Calculated properties

Crystal & Space group & System & Functional & Result & expt. \\
\hline
(101) scheelite calcium wolframate surface & - & 4.7 Å thick film & MACE-MPA-0 (machine-learned potential) & surface formation energy 0.48 J/m2 & - \\
monoclinic Cr3 Se8 Sn2 & C2/m, no. 12 & neutral vacant selenium site (next to 2 Cr and 1 Sn), 26-atom simulation cell & r2SCAN & N(E) within ~0.4 eV of EF 0.220 states/eV per atom; degree of spin polarisation around EF 17.86 %; total magnetization of the cell 17.96 μB; largest atomic spin magnetic moment 3.308 μB & - \\
CaFeIrP2 & I-4m2 & (100) surface, 7.8 Å film & PBEsol & average nearest-neighbor distance 2.329 Å; height difference between the highest and lowest nuclei in the film 6.652 Å & - \\
hexagonal Bi2 Mn1 Sc3 Zr3 & P-62m, no. 189 & - & r2SCAN & cell volume per atom 23.5 Å³/atom & - \\
(010) cotunnite hafnium(IV) oxide surface & - & 9.9 Å thick film & r2SCAN & ionization energy 7.66 eV & - \\
rhombohedral C5 Hf1 Nb3 W1 & R3m, no. 160 & neutral hafnium antisite on the niobium site (site 1 of 3), 40-atom simulation cell & r2SCAN & N(E) within ~0.4 eV of EF 0.305 states/eV per atom & - \\
triclinic C3 Hf3 N2 Zr2 & P1, no. 1 & neutral hafnium antisite on the zirconium site (site 1 of 2), 30-atom simulation cell & r²SCAN+SOC & N(E) within ~0.4 eV of EF 0.209 states/eV per atom & - \\
BaSn2Te3 & P-1 & (010) surface, 20.9 Å film & r2SCAN & ionization energy 5.34 eV & - \\
Tl2RuCl2Br4 & C2/m & (110) surface, 11.3 Å film & r2SCAN & largest atomic spin magnetic moment 1.414 μB & - \\
SrPb2Te3 & Immm & - & PBEsol & mean clamped-ion dielectric constant 15.97; zero-frequency electronic refractive index (directional average) 3.996 & - \\
orthorhombic Cd1 K2 O2 & Pbcn, no. 60 & - & HSE06 & cell volume per atom 19.3 Å³/atom & volume 19.20 Å³/atom (diffraction) \\
orthorhombic Nb13 Pd3 & Amm2, no. 38 & hafnium incorporated on the niobium sublattice (site 5 of 7), 1 of 26 replaced & PBEsol & N(E) within ~0.4 eV of EF 0.900 states/eV per atom & - \\
(110) tetragonal Fe1 Zn2 surface & I4/mmm, no. 139 & 9.1 Å thick film & PBEsol & computed VBM–CBM gap 0.00 eV & - \\
orthorhombic In2 N1 P1 & Pmm2, no. 25 & - & HSE06 & computed gap between the highest occupied and lowest unoccupied levels 0.000 eV & - \\
monoclinic Be5 Mn1 Te6 & Cm, no. 8 & - & PBEsol & formation energy from the elements -0.26 eV atom⁻¹ & - \\
(100) tetragonal Ir8 Pt1 surface & I4/mmm, no. 139 & 12.2 Å thick film & PBEsol & surface formation energy 3.37 J/m2 & - \\
monoclinic Mg1 Si2 Sr1 Zn2 & C2/m, no. 12 & - & PBEsol & N(E) within ~0.4 eV of EF 0.217 states/eV per atom & - \\
Cd2SSe & Pmm2 & In substituting for Cd (site 5 of 6), 1 in 16 & PBEsol & substitutional energy 0.66 eV & - \\
trigonal In1 Se3 Sn1 & P-31m, no. 162 & ultrathin sheet, 2 monolayers & PBEsol+D3(BJ) & electron affinity (EA) 4.89 eV & - \\
HfTiIr2Ni4Ge4 & I4mm & - & HSE06 & computed VBM–CBM gap 0.00 eV & - \\
monoclinic Ge2 Hf2 Pt1 & C2/m, no. 12 & - & PBEsol & Debye temperature derived from elastic moduli 278.8 K & - \\
(110) cubic Ba1 Ge1 Mg1 surface & P2_13, no. 198 & 15.3 Å thick film & HSE06 & computed VBM–CBM gap 0.50 eV & - \\
tetragonal Fe2 Ni7 Pt5 & P4/mmm, no. 123 & zinc incorporated on the nickel sublattice (site 3 of 4), 14.3% Zn-doped & PBEsol & N(E) within ~0.4 eV of EF 1.163 states/eV per atom; degree of spin polarisation around EF -38.25 %; total magnetization of the cell 10.49 μB; largest atomic spin magnetic moment 2.794 μB & - \\
orthorhombic Ag1 Au1 Cu2 & Pmmm, no. 47 & neutral copper antisite on the silver site, 32-atom simulation cell & LDA & N(E) within ~0.4 eV of EF 0.272 states/eV per atom & - \\